Computed values

- GdNi3 [R-3m]: DFT (r2SCAN) largest atomic moment 7.14 μB, magnetisation 1.34 T, size of the spin polarisation at Fermi level 37 % [expt.: saturation moment per atom 1.637 μB]
- SnBr2 [I41/amd]: r²SCAN+rVV10 density 4.45 g/cm³, cohesive energy 2.91 eV/atom [expt.: SnBr2 (Pnma): density 4.92 g/cm³, cohesive energy 2.71 eV per atom (heats of formation)]
- Be2NaF5 [C2]: hybrid DFT (HSE06) calculated band gap 9.21 eV
- CuBaAs [P-6m2]: DFT (r2SCAN) density 6.09 g/cm³, energy above competing phases -37 meV/atom, cohesive energy 3.84 eV/atom, states at Fermi level 0.05 per eV per atom
- ZrNbRe2 [Fm-3m], (331) surface: DFT (r2SCAN) surface energy 3.06 J/m2
- Fe3Cu5S6Cl2 [P-4m2]: DFT (r2SCAN) volume 18.4 Å³/atom
- Ta9W5Rh2 [I4/mmm]: DFT (PBE) magnetic moment 0.00 μB/atom
- HgNi4Zr [F-43m]: DFT (r2SCAN) magnetic moment 0.00 μB/atom